crystal  space group  case  functional  remark  result  measured
chalcopyrite-type GeP2Zn  -  -  r2SCAN0  -  static k value 11  static permittivity = 11.48 (chalcopyrite)
wakefieldite (O4VY)  -  -  PBE+U  -  ΔHf -3.2 eV atom⁻¹  -
NaCl-type IRb  -  -  LDA  -  atomic volume 45 Å3/atom  volume = 49.47 Å³/atom (diffraction)
shandite Co3S2Sn2  -  -  rev-vdW-DF2  -  total magnetic moment per atom 0.1 μ_B/atom  net moment = 0.129 μB/atom (roughly, at 2 K, by SQUID magnetometry, on a single crystal)
Ce6S17Si4  P-1  -  r²SCAN  -  atomic volume 24 Å3/atom  volume = 23.41 Å³/atom (diffraction)
orthorhombic Ag2O4S  -  -  PBE0  -  ΔHf -1.0 eV atom⁻¹  formation enthalpy = -715 kJ/mol (orthorhombic, 298 K)
A15 SnV3  Pm-3n  -  r2SCANh  -  computed smallest direct band-gap energy Eg,dir 0.44 eV  -
tetragonal BiOCl  P4/nmm  on the r2SCAN+rVV10 structure  G₀W₀@r2SCAN, plus r2SCAN's shift by spin-orbit coupling  -  computed smallest direct band-gap energy Eg,dir 4.00 eV  smallest direct gap = 3.5 eV (298 K, optical absorption)
BrFeO5Te2  P21/c  -  HSE06+D3  D3 may have made this false; near a switch in D3  characteristic Debye temperature Θ 252 K  -
BN  F-43m  -  B3LYP  -  highest Γ-point phonon frequency including LO-TO splitting 1309 cm⁻¹; νLO(Γ) 1309 cm⁻¹  zone-centre LO phonon = 161.7 meV (zincblende)
cotunnite-type BaH2  -  -  AM05  -  ΔHf -0.5 eV atom⁻¹  formation enthalpy = -177 kJ/mol (298 K)
Si3U  Pm-3m  -  r²SCAN  -  ΔHf -0.3 eV atom⁻¹  formation enthalpy = -0.3384 eV/atom (298 K)
ErPdSb  F-43m  -  revPBE+D3  -  cell length a 6.448 angstrom  a = 6.472 Å (single crystal, single-crystal X-ray diffraction)
tetragonal SeTl  -  -  vdW-DF-cx  -  atomic volume 28 Å3/atom  volume = 28.02 Å³/atom (diffraction)
ThCr2Si2-type As2BaPd2  -  -  vdW-DF-cx  -  ΔHf -0.8 eV atom⁻¹  -
marcasite-type RuSb2  Pnnm  on the r2SCAN structure  HSE06 with spin-orbit coupling  -  computed smallest direct band-gap energy Eg,dir 0.91 eV  smallest direct gap = 0.79 eV (orthorhombic marcasite-type, single crystal, along c, infrared reflectivity)